Computed values

crystal; symmetry; system; theory; remark; computed band gap [eV]; experiment
V2CaO4; Cmcm; -; GGA-PBEsol; "not the ground state; doubtful"; 0.0; V2CaO4 (calcium ferrite type, Pnma): optical gap 0.07 eV (polycrystal, optical conductivity)
BiSc2SbO8; Cmmm; -; r²SCAN; doubtful: two programs disagree under PBEsol; 1.0; -
Al4PtNiCo10; Imm2; -; GGA-PBEsol; -; 0.0; -
CSe2; Cmce; -; DFT-LDA; doubtful: it relaxed to a cell whose proportions differ from the given one's by over 8%; 1.4; -
sodium hydroxide; R3m; -; GW (G0W0@PBE); -; 6.4; -
Ga2Ag2ScSr; P-3m1; +2.25% strain along [0001], no Poisson relaxation; HSE; -; 0.0; -
indium bismuthide; P-6m2; -; HISS+SOC; -; 0.0; -
ZnPd2Rh5; I4/mmm; -; GGA-PBEsol; -; 0.0; -
calcium zirconate; I4/mcm; fixed SrZrO3 cell; HSE; -; 5.3; -
C2H12Ga2N2; P21/c; at 2 GPa; rVV10; -; 4.5; -
wurtz-stannite GaCd2AgS4; -; -4.5% equibiaxial strain in (001), other strain components zero; GLLB-SC; -; 2.5; unstrained GaCd2AgS4 (Pmn21): band gap 2.28 eV (single crystal, 297 K, optical absorption edge)
Cr2Ti2HfN5; R3m; R3m chemical order, 20% hetero-pairs; HSEsol; -; 0.0; -
skippenite (Bi2Se2Te); R-3m; -; HISS+SOC; -; 0.2; Bi2Se2Te (alloy, R-3m): band gap 0.25 eV (ARPES at 10-80 K)
In3As2Sb; P-3m1; -1.2% [0001] uniaxial strain; GGA-PBEsol; -; 0.0; -
C10Br8; P21/c; -; DD-r²SCANH; -; 3.7; -
Ba2FePtO6; Fm-3m; +0.8% biaxial strain in the (110) plane; PBEsol+SOC; -; 0.0; -
Ni5AuPt4; P4/mmm; -; GGA-PBEsol; -; 0.0; -
Ga4CuIr3La2; P-4m2; biaxially strained by -1% in the (110) plane; HSE; -; 0.0; -
C4H12F4O2Se2Sn2; P-1; +1.2% uniaxial strain along [100]; HSE06+D3; -; 4.7; -
Au4B; R-3m; biaxially strained by -1.6% in the (0001) plane; DFT-LDA; -; 0.0; -
MgGe6; Cmcm; -; HSE; doubtful: it relaxed to a cell whose proportions differ from the given one's by over 8%; 0.0; -
In2PbCl2Br2; C2/m; -; rVV10; -; 1.7; -
C16H10HgN4O2; P-1; -; TASK; -; 2.4; -
AlTe; C2/m; on the lattice of GaTe; r²SCAN; -; 1.7; -
C12H4F4Cl2O2; P-1; at 4 GPa; HSE06+D3(BJ); -; 1.9; -
Zn2Cu9; C2/m; -; r²SCAN; -; 0.0; -
C10H2I2O2S2; P21/c; at p = 1.5 GPa; r²SCAN+D4; -; 0.9; -
In2Te2S3; C2/m; -; HSE06+D3; -; 1.0; -
In3Y3Se2S4; P1; -; evGW0@r²SCAN; -; 1.4; -
InAl3S4; P63mc; +2% biaxial strain in the (0001) plane; N12-SX; -; 2.2; -
Pd2CoMo; P4/mmm; -; MS1; -; 0.0; -
L12 Rh3V; -; biaxially strained by -0.8% in the (001) plane; HSE; -; 0.0; -